Computed values

Compound & Symmetry & Case & lab value & Functional & Remark & Result \\
\hline
NbAlLu4O10 & Cc, #9 & - & - & SevenNet-l3i5 (machine-learned potential) & - & mean atomic volume 14 Å³/atom \\
PbAl2 & Fm-3m, #225 & - & - & GGA-PBE & - & mean atomic volume 28 Å³/atom \\
GaAlAs2 & P-4m2, #115 & keeping the AlGaP2 lattice & - & PBEsol+D3 & - & lowest ω_opt(Γ) (< 0 if imaginary) 46.52 cm-1 \\
PtRb2S2 & Immm, #71 & uniaxial [100] strain of -2.4% & unstrained PtRb2S2 (Immm): volume 26.33 Å³/atom (diffraction) & CHGNet 0.3.0 (machine-learned potential) & - & mean atomic volume 27 Å³/atom \\
rutile VO2 & P42/mnm & - & - & GGA-PBEsol & doubtful & maximum atom-resolved spin moment 0.801 μB \\
Nb2TaN3 & Amm2, #38 & - & - & GGA-PBE & - & mean atomic volume 11 Å³/atom \\
Hf2ZrSe4Te2 & C2/m & +1.5% biaxial strain in the (100) plane & - & PBE+D3(BJ) & doubtful & density of states within about 0.2 eV of the Fermi energy 0.145 states/eV per atom \\
Au2Cs2Br5Cl & Fmm2, #42 & - & - & PET-OMat-S (machine-learned potential) & without LO-TO splitting & top zone-centre optical mode 289 cm-1 \\
Co6ZrGe6 & P6/mmm, #191 & +1.5% (0001) biaxial strain & - & GGA-PBE & - & strain component in the direction normal to (0001) -0.810 % \\
In6Se5S & - & free-standing 2D crystal, biaxial in-plane strain ε = -1% & - & GGA-PBE & doubtful & VBM depth below vacuum 6.0 eV \\
HfGeTi2O8 & Pmm2, #25 & -2% (001) biaxial strain & - & rVV10 & - & directional harmonic mean hole mass ⟨1/mh*⟩⁻¹ 2.302 m0; strain energy per atom 10.21 meV/atom; mean in-plane stress (negative in compression) -7.054 GPa \\
NaCl-type NaBr & - & +4.5% (001) biaxial strain & NaBr (Fm-3m): highest zone-centre phonon 135 cm⁻¹ (film, far-infrared transmission) & GGA-PBEsol & without LO-TO splitting & top zone-centre optical mode 161 cm-1 \\
Ge3Sc2Se3Te3 & C2/m, #12 & +1.6% uniaxial deformation along [001], cell otherwise fixed & - & GGA-PBE & - & directional harmonic mean hole mass ⟨1/mh*⟩⁻¹ 0.356 m0; strain energy per atom 1.766 meV/atom; uniaxial stress σ (positive in tension) 1.327 GPa \\
Na2GeO3 & Cmc2_1, #36 & -3% (001) biaxial strain & - & HSE06@PBE & - & computed Eg 5.0 eV \\
V2SrLiO6 & Cmmm, #65 & - & - & r²SCAN & - & net spin moment 0.1 μB/atom \\
WMoO5 & I4mm, #107 & - & - & GGA-PBE & - & ΔHf -1.9 eV/atom \\
AsF5 & I4/m & - & AsF5 (P63/mmc): volume 15.42 Å³/atom (diffraction) & SevenNet-0+D3(BJ) (machine-learned potential) & - & mean atomic volume 14 Å³/atom \\
Mo2W2S5Se3 & - & free-standing 2D crystal & - & GFN1-xTB (tight binding) & - & me* 0.54 m0 \\
KNbO3 & P4mm & +2.4% uniaxial strain along [100], other dimensions held & - & GGA-PBEsol & - & average nearest-neighbor distance 2.109 Å; shortest center-to-vertex distance in the K coordination polyhedron 2.789 Å; first-shell K bond distance (max.) 2.947 Å \\
cubic BaSnO3 & Pm-3m & - & smallest direct gap 3.1 eV (cubic perovskite, single crystal, optical transmission) & PBEsol0 & - & computed direct band gap 3.074 eV \\
Ta3NbP4 & Pm, #6 & uniaxial [100] strain of -2.4% & - & GGA-PBEsol & - & mean atomic volume 16 Å³/atom \\
Pb3Se2Te & C2/c, #15 & - & - & GGA-PBEsol & - & ΔHf -0.5 eV/atom \\
GeSi3O8 & C2, #5 & uniaxial [001] strain of -3% & - & B3LYP & - & computed direct band gap 6.943 eV \\
β-Ga2O3 & C2/m, #12 & - & - & PET-OMat-S+D3(BJ) (machine-learned potential) & - & lowest ω_opt(Γ) (< 0 if imaginary) 109.0 cm-1 \\
Al6ZnSiN8 & Pm, #6 & +1.5% (010) biaxial strain & - & GGA-PBE & - & first-shell Zn bond distance (max.) 2.091 Å; strain component in the direction normal to (010) -0.873 % \\
TlAuBi2 & P4/mmm & - & - & GGA-PBE & doubtful & average Fermi velocity 7.354 10⁵ m/s \\
Sn2CO2 & I-4m2, #119 & at 1.5 GPa & - & GGA-PBEsol & - & ΔV/V0 -1.600 % \\
rock-salt MnO & Fm-3m, #225 & - & highest zone-centre phonon 293.6 cm⁻¹ (rhombohedrally distorted rock salt, type-II antiferromagnetic, single crystal, 4.3 K, inelastic neutron scattering) & GGA-PBE & not the ground state; without LO-TO splitting & top zone-centre optical mode 267 cm-1 \\
ZrHfO4 & Pc, #7 & - & - & HSE06 & - & computed Eg 5.6 eV \\
Sn3TiS3Se5 & P3m1, #156 & - & - & HSE03 & - & computed Eg 0.8 eV \\
CsH2SbO4 & P21 & -2.25% biaxial strain in the (001) plane & - & mBJ & - & me* 1.02 m0 \\
Au3KS2 & C2/m, #12 & - & - & HSE06@PBE & - & computed direct band gap 2.258 eV \\